Within PET-OMat-S (machine-learned potential), Ir$_3$RuNi$_2$Ba$_3$As$_6$ in No. 22 is found to have a volume of 21 Å³/atom.
GaAu$_3$Sr$_2$ in No. 25 was studied in PET-OMAD-S (machine-learned potential), where its volume equals 24 Å³/atom.
hexagonal GaInO$_3$ was studied in MACE-MPA-0 (machine-learned potential), where its volume equals 12 Å³/atom. Experimentally, it has a volume of 11.42 Å³/atom (diffraction).
Al$_3$Ga$_2$Zr in No. 15 was studied in r2SCAN+SOC, where its volume equals 17 Å³/atom.
Within HSE06, Al$_2$HgTe$_2$Se$_2$ in No. 1 is found to have a volume of 30 Å³/atom.
Within PET-MAD-S 1.6 (machine-learned potential), InAlBaPo$_4$ in No. 23 is found to have a volume of 40 Å³/atom.
CoIr$_5$NiRu$_5$ in No. 44 was studied in PET-OMat-S (machine-learned potential), where its volume equals 14 Å³/atom.
Within PET-OMAD-S (machine-learned potential), Zr$_4$YN$_4$ in No. 87 is found to have a volume of 14 Å³/atom.
Ca$_3$Sr$_4$ in No. 139 was studied in PBEsol, where its volume equals 46 Å³/atom.
Within PBEsol, Sn$_2$CaTe$_3$ in No. 164 is found to have a volume of 32 Å³/atom.
Within SevenNet-l3i5 (machine-learned potential), ilmenite-type ZnSnO3 in R-3 is found to have a volume of 12 Å³/atom.
Within r2SCAN, FeCuPt3Pd4 in Fmm2 is found to have a volume of 14 Å³/atom.